Simulation summary

Hf4Zr4Mo3WIr4 (P-43m, #215) by r²SCAN => cell volume per atom 17.7 Å^3/atom
ZrNbGa4 (P6/mmm, #191) by PET-OMat-S (machine-learned potential) => cell volume per atom 17.2 Å^3/atom
CuIn2AsSe2 (I-4m2, #119) by PBEsol0 => cell volume per atom 25.1 Å^3/atom
Sr2HfPtO6 (Fm-3m, #225), at 10 GPa by MACE-MPA-0 (machine-learned potential) => cell volume per atom 12.7 Å^3/atom
AuCl3 (P2_1/c, #14) by r²SCAN+D3(BJ) => cell volume per atom 25.9 Å^3/atom; vs measured: volume = 26.81 Å³/atom (diffraction)
chalcopyrite CuBSe2, at 6 GPa by HSE06 => cell volume per atom 16.0 Å^3/atom
La4AgPdSn8 (Cm) by PBEsol => cell volume per atom 26.6 Å^3/atom
Pt5SSe8Te (P3m1, #156), +2.25% biaxial strain in the (0001) plane by rev-vdW-DF2 => cell volume per atom 20.9 Å^3/atom
Ga2SSe2 (C2/m, #12) by r²SCAN => cell volume per atom 22.1 Å^3/atom
Cu2ZnSi2 (C2/m), -2% biaxial strain in the (001) plane by PBEsol => cell volume per atom 14.2 Å^3/atom
TlI-type SnS by PBEsol => cell volume per atom 23.0 Å^3/atom; vs measured: SnS (Pnma): volume = 24.54 Å³/atom (diffraction)
HfZrCo2Pd2Zn2 (P-4m2, #115) by PBEsol => cell volume per atom 14.5 Å^3/atom
C2As2F12N2Te4 (P2_1/c, #14), at 0.5 GPa by PET-OMat-S+D3(BJ) (machine-learned potential) => cell volume per atom 17.8 Å^3/atom
GdZn5 (P6/mmm, #191) by SevenNet-l3i5 (machine-learned potential) => cell volume per atom 17.5 Å^3/atom; vs measured: volume = 17.63 Å³/atom (diffraction)
alpha-CsPbCl3, +0.5% biaxial strain in the (001) plane by PBEsol => cell volume per atom 35.7 Å^3/atom; vs measured: unstrained CsPbCl3 (Pm-3m): volume = 35.22 Å³/atom (diffraction)
Cs2KGaF6 (Fm-3m, #225) by TM => cell volume per atom 17.8 Å^3/atom